{"formula": "In3GaSe3S", "case": "2D form, biaxially strained in plane by +1.5%", "xc": "HSE06@PBE", "EA [eV]": 4.21}
{"formula": "rhombohedral Pb2HfNbO6", "sg": "R3m", "xc": "SevenNet-l3i5 (machine-learned potential)", "atomic volume [Å3/atom]": 14.3}
{"formula": "tetragonal AlSb", "sg": "P4/mmm", "xc": "r2SCAN", "ρ [g/cm3]": 4.840, "average distance from each atom to its closest neighbor [angstrom]": 2.720, "unit cell dimension a [angstrom]": 2.966, "c [angstrom]": 11.60, "average distance from the Al site to its 6 nearest neighbors [angstrom]": 2.884, "experiment": "AlSb (F-43m): density 4.26 g/cm³ (300 K)"}
{"formula": "monoclinic SiGe", "sg": "Cm", "xc": "HSE06@PBE", "calculated lowest direct band-gap energy E_dir [eV]": 1.394}
{"formula": "orthorhombic TiCoCu", "sg": "Imma", "xc": "r2SCAN", "atomic volume [Å3/atom]": 12.5}
{"formula": "tetragonal TiTaWCo9", "sg": "P4mm", "xc": "EAM (force field)", "atomic volume [Å3/atom]": 12.4}
{"formula": "monoclinic BaSrAl2As2", "sg": "Pm", "xc": "PBEsol", "unit cell dimension a [angstrom]": 5.359, "unit-cell edge length b [angstrom]": 4.196, "c [angstrom]": 7.208, "ρ [g/cm3]": 4.392, "average distance from each atom to its closest neighbor [angstrom]": 2.770, "conventional unit cell angle β [°]": 90.42}
{"formula": "θ-Al2O3", "sg": "C2/m", "case": "-3% biaxial (001) strain at constant perpendicular cell length", "xc": "PBE+D3", "conduction-band effective mass [mₑ]": 0.41}
{"formula": "trigonal CdBeSeTe", "sg": "P3m1", "xc": "PET-OMat-S (machine-learned potential)", "softest optical mode frequency at q = 0 (negative if unstable) [cm⁻¹]": 52.83}
{"formula": "tetragonal SrCaSn2O6", "sg": "P4/mmm", "xc": "PBE", "heat of formation [eV/atom]": -2.10}
{"formula": "hexagonal K3Cl2Br", "sg": "P-6m2", "case": "in the Rb3Cl2Br lattice", "xc": "PBE", "remark": "without LO-TO splitting", "highest-frequency Γ mode without LO–TO splitting [cm⁻¹]": 152}
{"formula": "alpha-Sn", "sg": "Fd-3m", "xc": "PBEsol", "D(E) averaged from about 0.2 eV below to about 0.2 eV above E_F [states/eV per atom]": 0.071}
{"formula": "rhombohedral PbAl2SnO6", "sg": "R32", "xc": "r2SCAN", "remark": "doubtful: the gap is so narrow that the bands may be crossed or inverted", "calculated lowest direct band-gap energy E_dir [eV]": 1.116}
{"formula": "Al3GaP4", "sg": "P-43m", "case": "+1.5% uniaxial strain along [001], other dimensions held", "xc": "PBEsol", "E(ε) − E(0) [meV atom⁻¹]": 1.845, "σ (uniaxial, tension positive) [GPa]": 1.920}
{"formula": "hexagonal PbSe", "sg": "P63/mmc", "xc": "SCAN", "remark": "doubtful: it includes the strain energy of another functional's geometry", "heat of formation [eV/atom]": -0.45, "experiment": "PbSe (NaCl type, Fm-3m): formation enthalpy -23.8 kcal/mol, or -0.516 eV/atom (298 K)"}
{"formula": "zinc-blende CdTe", "sg": "F-43m", "xc": "PBE", "remark": "without LO-TO splitting", "highest-frequency Γ mode without LO–TO splitting [cm⁻¹]": 134, "experiment": "highest zone-centre phonon 141 cm⁻¹ (Raman scattering)"}